DFT results

Ge3 Sn1 (P-6m2) was studied in DFT-PBE, where its formation energy from the elements equals 0.1 eV/atom.
Within PBE+U, Gd1 Ge4 Ni9 (I4/mcm) is found to have a formation energy from the elements of -0.4 eV/atom.
Within DFT-r2SCAN, TiV2NbSi4 (Pmm2) is found to have a formation energy from the elements of -0.4 eV/atom.
IrCo2NiSi8 (C2/m) was studied in DFT (LDA) (remark: doubtful: it includes the strain energy of another functional's geometry), where its formation energy from the elements equals -0.6 eV/atom.
HfTa2Si6 (C222) was studied in PW91 (remark: doubtful: it includes the strain energy of another functional's geometry), where its formation energy from the elements equals -0.4 eV/atom.
Within DFT-PBE, B6 Mn15 V8 (Fm-3m) is found to have a formation energy from the elements of -0.2 eV/atom.
Al1 Co2 Ti1 (P4/mmm) was studied in DFT-PBE, where its formation energy from the elements equals -0.6 eV/atom. Measurements on Al1 Co2 Ti1 (Fm-3m) find a formation enthalpy of -220 kJ/mol (powder, 298 K, high-temperature direct synthesis calorimetry).
Within DFT-PBE, Cu1 Ni1 (Cmmm) (remark: doubtful: it includes the strain energy of another functional's geometry) is found to have a formation energy from the elements of 0.1 eV/atom.
Within DFT-PBE, Ge3 Pt4 (C2/m) is found to have a formation energy from the elements of -0.2 eV/atom.
Within MACE-MPA-0 (machine-learned potential), Hf2 O8 Si1 Zr1 (P2) is found to have a formation energy from the elements of -3.3 eV/atom.
Mg1 O2 Zn1 (R-3m) was studied in DFT-PBEsol (remark: doubtful: it includes the strain energy of another functional's geometry), where its formation energy from the elements equals -2.1 eV/atom.
Ba2 Gd1 O6 W1 (I4/mmm) was studied in PBE+U, where its formation energy from the elements equals -3.1 eV/atom.